Calculated properties

MgReN2(11-20) surface (P6_3/mmc), 7.2 Å thick by DFT-PBEsol -> specific surface energy 1.34 J/m2
InGaPAs(010) surface (Pm), 10.2 Å thick by DFT-PBEsol -> theoretical minimum direct band gap 0.929 eV
MgPb3I8 (P2/m), two-dimensional (2D) nanosheet, 1L nanosheet by PBE+D3(BJ) -> hole conductivity effective mass (directional harmonic mean) 1.932 mₑ
SrAl2Si2 (P-3m1), neutral Sr interstitial, 30-atom cell by LAK -> density of states within about 0.4 eV of the Fermi energy 0.160 states/eV per atom
YAl3N4(010) surface (Cm), 4.9 Å thick by PET-OMAD-S (machine-learned potential) -> specific surface energy 1.51 J/m2
WMoSe3S, sheet by DFT-PBE (remark: doubtful) -> IP 5.19 eV
AgSbBr4 (P2/m) by PBE+D3(BJ) -> bulk modulus K 16 GPa
GeSi3 (P3m1) by DFT-PBEsol -> theoretical max. energy gap near EF 0.273 eV, theoretical energy of the lowest unoccupied state relative to the highest occupied state 0.273 eV
silver iodide (I-4m2), selenium atom occupying an iodine lattice site, +3% (001) epitaxial strain, dopant fraction 1/16 by DFT-PBE -> theoretical max. energy gap near EF 1.122 eV, theoretical energy of the lowest unoccupied state relative to the highest occupied state 0.000 eV; vs observed: undoped AgI (P63mc): band gap 2.8 eV
BST50 (I4mm), nitrogen atom occupying an oxygen lattice site (6-fold site), 1/18 substitution by DFT-PBEsol -> substitution energy E_sub 5.17 eV
Cs2SnI6 (Fm-3m) by PBEsol0 -> theoretical band gap Eg 1.35 eV
WMoO6 (Pmc21), sheet, 1 layer by LAK -> hole conductivity effective mass (directional harmonic mean) 1.175 mₑ
RuNi2Al3(100) surface (Cmmm), 4.0 Å thick by DFT-r2SCAN -> WF 4.75 eV
Mo2Se3S, two-dimensional (2D) nanosheet by SevenNet-l3i5 (machine-learned potential) -> formation energy -0.74 eV atom⁻¹
CdHgZnTe3(100) surface (Imm2), 6.7 Å thick by PET-OMat-S (machine-learned potential) -> specific surface energy 0.18 J/m2
Cd6S5Se (P1) by DFT (LDA) -> average electron effective mass 0.09 mₑ